First-principles data

Experimentally, GeTe (Fm-3m) has a volume of 27.27 Å³/atom (diffraction). When germanium monotelluride (GeTe) (space group Pnma) is calculated with r2SCAN+rVV10, the mean atomic volume is 28.4 Å3/atom. When C1 Ti4 (space group R-3m) is calculated with DFT (PBEsol), the 300 K nanowire resistivity for a square cross section 8 nm on a side is 49.6 μΩ·cm. When lithium cadmium vanadate (LiCdVO4) (space group Cmcm) is calculated with r2SCAN meta-GGA (remark: without LO-TO splitting), the maximum zone-center phonon frequency (no LO-TO splitting) is 873 1/cm. We ran HSE06 hybrid DFT on hexagonal zirconium(II) oxide and found that its computed band gap Eg is 0.00 eV. When vacancy-ordered double perovskite Rb2SnBr6 (space group Fm-3m) is calculated with HSE06 hybrid DFT, the computed minimum direct band gap is 2.23 eV. We ran r2SCAN+rVV10 on H3 I1 Sr2 (space group P-3m1) and found that its density is 4.33 g/cc, its ΔE vs. competing phases is -3 meV/atom and its cohesive energy is 3.10 eV atom⁻¹. When ZrGeTe4 (space group Cmc21) is calculated with r2SCAN+rVV10, the E_exf is 22.6 meV Å⁻². When perovskite BiRhO3 is calculated with r2SCAN meta-GGA, the magnetic moment is 0.00 μB per atom. We ran r2SCAN meta-GGA on N24 Si17 Ti1 (space group Pm) and found that its mean atomic volume is 10.6 Å3/atom. When B1 Nb2 S1 (space group P63/mmc) is calculated with r2SCAN+rVV10, the formation energy from the elements is -1.04 eV atom⁻¹. When ThPtAu (space group I4/mmm) is calculated with r2SCAN meta-GGA, the ΔE vs. competing phases is 28 meV/atom. We ran r2SCAN meta-GGA on PaPtIn (space group P-62m) and found that its magnetic moment is 0.33 μB per atom. We ran r2SCAN+rVV10 on La1 Sb2 Sn1 (space group C2221) and found that its density is 7.00 g/cc, its cohesive energy is 4.04 eV atom⁻¹ and its density of states at the Fermi level is 0.53 per eV per atom. Experimentally, RhSi (P213) has a formation enthalpy of -122.17 kJ/mol. When B2 rhodium monosilicide is calculated with r2SCAN meta-GGA, the formation energy from the elements is -0.51 eV atom⁻¹. When Cd6 Ga7 Nb3 O24 (space group R-3c) is calculated with r2SCAN meta-GGA, the magnetic moment is 0.00 μB per atom. When As1 Bi1 Sr1 (space group P21/m) is calculated with r2SCAN, for the best-conducting or the mean polarisation, the Epl of the lowest plasmon mode (best-conducting or average polarization) is 13.35 eV.